According to DFT (PBE), RbCr2Cl5 in P4/mmm has a V/N of 34.0 Å³/atom.
According to DFT (r2SCAN), A15 AuZr3 has a V/N of 20.9 Å³/atom. In the lab, AuZr3 (Pm-3n) shows a volume of 20.64 Å³/atom (diffraction).
According to r²SCAN+U, F2Fe in Fm-3m has a V/N of 10.8 Å³/atom. In the lab, F2Fe (P42/mnm) shows a volume of 12.17 Å³/atom (diffraction).
At the DFT (PBE) level, O13Pb3Ta4 in R3m shows a V/N of 15.2 Å³/atom.
According to r²SCAN+rVV10, HgCl in P-1 has a V/N of 26.2 Å³/atom. Experimentally, HgCl (I4/mmm) has a volume of 27.35 Å³/atom (diffraction).
According to r²SCAN+D4, (C4H6O2)(Cl2) in P-1 has a V/N of 11.4 Å³/atom.
At the DFT (r2SCAN) level, Lu2CTe in R-3m shows a V/N of 20.6 Å³/atom.
According to DFT (r2SCAN), AgF3 in R-3c has a V/N of 15.2 Å³/atom.
At the DFT (r2SCAN) level, EuH3Ni5 in P6mm shows a V/N of 10.4 Å³/atom.
At the DFT (r2SCAN) level, LuMgPt in Pnma shows a V/N of 20.2 Å³/atom.
At the r²SCAN+rVV10 level, F4HNa2 in P2/m shows a V/N of 12.7 Å³/atom.
According to r²SCAN+rVV10, Te2Br in C2/m has a V/N of 34.4 Å³/atom. Measurements on Te2Br (Pnma) find a volume of 31.98 Å³/atom (diffraction).
At the DFT (PBE) level, BLi7Si2 in R-3m shows a V/N of 12.8 Å³/atom.
At the r²SCAN+rVV10 level, CsRbTe2 in Pmc2_1 shows a V/N of 41.4 Å³/atom.
According to DFT (r2SCAN), Li5Sn in P6/mmm has a V/N of 18.2 Å³/atom.
According to DFT (PBE), CoAl2Si in P42/mnm has a V/N of 14.9 Å³/atom.
At the r²SCAN+rVV10 level, Nb2SnTe4 in P2_1/c shows a V/N of 28.0 Å³/atom.
According to r²SCAN+rVV10, LiAl(OH)4 in P21 has a V/N of 6.9 Å³/atom.
According to DFT (r2SCAN), Ce3Np2O10 in R-3m has a V/N of 13.3 Å³/atom.
At the r²SCAN+rVV10 level, BiBrO2Ra in Cmcm shows a V/N of 24.0 Å³/atom.
At the DFT (PBE) level, KSrCoH6 in F-43m shows a V/N of 13.6 Å³/atom.
According to DFT (r2SCAN), GeO4Ti in I4_1md has a V/N of 9.9 Å³/atom.
At the DFT (PBE) level, B6CeCo2 in Immm shows a V/N of 9.0 Å³/atom.
According to DFT (r2SCAN), AlNbZr in P6_3/mmc has a V/N of 18.7 Å³/atom.
At the DFT (r2SCAN) level, MgPtSn2 in Fm-3m shows a V/N of 20.6 Å³/atom.
According to DFT (r2SCAN), B4HfW in Immm has a V/N of 9.2 Å³/atom.
At the DFT (r2SCAN) level, Mn3V in Fm-3m shows a V/N of 14.2 Å³/atom.
At the DFT (r2SCAN) level, B4CrReW2 in Pmm2 (NM calculation) shows a V/N of 9.8 Å³/atom.
According to DFT (PBE), B2CMn2Nb in Cmmm has a V/N of 9.4 Å³/atom.
According to DFT (r2SCAN), GaAsH2 in P213 has a V/N of 16.5 Å³/atom.
According to HSEsol, K3S4Ta in I-43m has a V/N of 28.5 Å³/atom. In the lab, K3S4Ta (Pnma) shows a volume of 29.71 Å³/atom (293 K, diffraction).
At the r²SCANh level, FeNaO2 in Pna2_1 shows a V/N of 13.4 Å³/atom. Experimentally, FeNaO2 (Pna21) has a volume of 13.60 Å³/atom (diffraction).